Task: estimate the EAM (force field) result for A15 Fe.
Answer: Voigt–Reuss–Hill shear modulus 52.92 GPa, VRH-averaged elastic modulus E 140.5 GPa, C11 281.5 GPa, C12 62.43 GPa, C44 30.98 GPa and Voigt-Reuss-Hill Poisson ratio ν_VRH 0.327
In experiments on Fe (Im-3m), the Young's modulus is 211 GPa (electrolytic iron) and the Poisson's ratio is 0.29 (polycrystal, 295 K). In experiments on Fe (α bcc, Im-3m), the shear modulus is 82 GPa.

Q: What does MACE-MPA-0 (machine-learned potential) give for Ge₇S₅SeTe (R3m)?
A: The Voigt–Reuss–Hill shear modulus is 15.81 GPa, the VRH-averaged elastic modulus E is 41.34 GPa, the C11 is 80.45 GPa, the C12 is 29.07 GPa, the C13 is 29.23 GPa and the C33 is 30.90 GPa.

Task: estimate the Stillinger-Weber (force field) result for ordered Cd₀.₂Hg₀.₂Zn₀.₆Te (R3m).
Answer: Voigt–Reuss–Hill shear modulus 19.35 GPa, VRH-averaged elastic modulus E 51.31 GPa, C11 82.16 GPa, C12 37.93 GPa, C13 32.55 GPa and C33 73.68 GPa

Task: estimate the SevenNet-0 (machine-learned potential) result for Li₃VO₄ (I4̄3m).
Answer: Voigt–Reuss–Hill shear modulus 39.51 GPa, VRH-averaged elastic modulus E 100.3 GPa, C11 99.92 GPa, C12 58.80 GPa, C44 61.07 GPa and Voigt-Reuss-Hill Poisson ratio ν_VRH 0.269